Calculated properties

| Compound | Space group | measured | Method | Theoretical VBM–CBM gap [eV] |
|---|---|---|---|---|
| Ga2BAs2O8(AsO4) | C2 | - | HSE06 | 5.6 |
| PaLa₂RbO₆ | No. 164 | - | r²SCAN | 3.5 |
| CsAsF₄ | No. 9 | - | r²SCAN | 4.9 |
| TaTiYO₆ | No. 149 | - | r²SCAN | 3.8 |
| alpha-CsCl | - | band gap = 8.3 eV | HSE06 | 6.7 |
| defect chalcopyrite Ga₂HgSe₄ | No. 82 | band gap = 1.95 eV | HSE06 with spin-orbit coupling | 1.8 |
| ScSbO₄ | No. 65 | - | HSE06 | 3.5 |
| WCd₃Cu₄S₈ | No. 119 | - | HSE06 | 1.2 |
| Rb2U2O7 | C2/m | - | HSE06 | 3.5 |
| NbGaCa₂O₆ | No. 146 | - | HSE06 | 5.4 |
| Cs₆O₂Te | No. 162 | - | HSE06 | 2.5 |
| Bi₂LaS₄Br | No. 12 | - | HSE06 | 2.1 |